DFT results

crystal & space group & system & method & remark & ionisation energy [eV] & expt. \\
\hline
GaInS$_{3}$ (11$\bar{2}$0) & R3c & t$_{film}$ = 12.9 Å & PW91 & - & 6.20 & - \\
PtS$_{4}$Sn & P2/m & sheet, 2-layer & DFT-LDA & - & 6.26 & - \\
GaInN$_{2}$ & - & (11-20) film, about 8 Å thick, orientation given in the ordered crystal's axes, with yttrium in place of the outermost indium & r2SCAN meta-GGA & - & 3.74 & - \\
Al5GaAs6 & P31m & (10-10) surface, 18.2 Å film & HSE06@PBE & - & 5.60 & - \\
AlF$_{4}$K (1 0 0) & I$\bar{4}$m2 & t$_{film}$ = 7.3 Å & r2SCAN+rVV10 & - & 9.57 & - \\
CdTe$_{3}$Zn$_{2}$ (11$\bar{2}$0) & P3m1 & t$_{film}$ = 4.3 Å & PBE0@PBE & - & 6.20 & - \\
In$_{2}$SeTe & R3m & sheet, 2-layer & PBE+D4 & doubtful & 5.06 & - \\
wurtzite SeZn (10$\bar{1}$0) & P6$_{3}$mc & t$_{film}$ = 7.0 Å & DFT (PBEsol) & - & 5.76 & SeZn (F-43m): ionisation energy 6.7 eV (approximate) \\
TiSnS4 & - & sheet & r2SCAN+rVV10 & - & 6.74 & - \\
SSeW & P$\bar{3}$m1 & sheet, 4-layer & PBE+D3(BJ) & - & 5.67 & - \\
Zn5S3Se2 & R3m & (11-20) surface, 5.7 Å film & DFT-LDA & - & 6.10 & - \\
Sc3InN4 & R-3m & (11-20) surface, 6.4 Å film & DFT (PBEsol) & - & 4.02 & - \\
AsGa & - & (110) film, approximately 8 Å thick & DFT-LDA & - & 5.24 & - \\
AlAsB$_{2}$P$_{2}$ (11$\bar{2}$0) & P3m1 & t$_{film}$ = 8.7 Å & r2SCAN+D3(BJ) & - & 5.33 & - \\
alpha-Ga$_{2}$O$_{3}$ (0001) & - & t$_{film}$ = 6.7 Å & DFT (PBEsol) & - & 7.25 & - \\
scheelite LaNbO$_{4}$ (0 0 1) & - & t$_{film}$ = 11.5 Å & optB88-vdW & - & 6.85 & - \\
rocksalt AgCl (1 1 0) & - & t$_{film}$ = 9.6 Å & HSE06 hybrid DFT & - & 6.44 & AgCl (Fm-3m): ionisation energy 6 eV (photoemission threshold) \\
PdSeO3 & P21/m & sheet, 2 layers & LAK & - & 5.46 & - \\
HfO$_{3}$Pd (11$\bar{2}$0) & R$\bar{3}$ & t$_{film}$ = 8.2 Å & DFT (PBEsol) & doubtful: the cells may differ in a second way, such as a distortion that only some of them made, so their differences needn't come from the stated change & 5.86 & - \\
InSb$_{3}$Se$_{3}$Te$_{3}$ & - & sheet & HSEsol & doubtful & 5.64 & - \\
zinc-blende InSb & F-43m & (110) surface, 14.1 Å film & HSE06 hybrid DFT & - & 4.90 & ionisation energy 4.77 eV (single crystal, (110) face, 300 K, p-type, 5e14 cm-3, photoelectric emission) \\
C$_{2}$HfSi (11$\bar{2}$0) & R3m & t$_{film}$ = 5.0 Å & DFT (PBEsol) & - & 3.73 & - \\
AlH3 & R-3c & (11-20) surface, 9.0 Å film & PBE+D3 & - & 6.60 & - \\
Na$_{4}$SSe (1 0 1) & P4/mmm & t$_{film}$ = 3.8 Å & PBE+D3(BJ) & - & 3.95 & - \\
InAlO3 & C2/m & (100) surface, 19.2 Å film & DFT (PBE) & - & 6.60 & - \\
AlB$_{2}$P$_{3}$ (1 1 0) & Cmc2$_{1}$ & t$_{film}$ = 10.3 Å & DFT (PBE) & - & 5.15 & - \\
LiCaGaAs2 & P3m1 & (11-20) surface, 6.2 Å film & DFT-LDA & - & 4.56 & - \\
α-GeS & - & sheet, 1-layer & rev-vdW-DF2 & - & 5.11 & GeS (orthorhombic (GeS-type, Pnma)): ionisation energy 5.7 eV (photoemission) \\
GeSb$_{2}$SeTe$_{3}$ & R3m & sheet, 2-layer & r2SCAN meta-GGA & doubtful & 5.20 & - \\
GaSb (1 1 0) & - & t$_{film}$ = 17.6 Å & DFT (PBE) & - & 4.46 & ionisation energy 4.79 eV (single crystal, (110) face, 1x1 surface) \\
PbFCl & P63/mmc & (11-20) surface, 4.3 Å film & r2SCAN meta-GGA & - & 7.19 & - \\
zinc-blende GaP & F-43m & (110) surface, 7.8 Å film & DFT (PBEsol) & - & 5.41 & ionisation energy 6.01 eV ((110) face) \\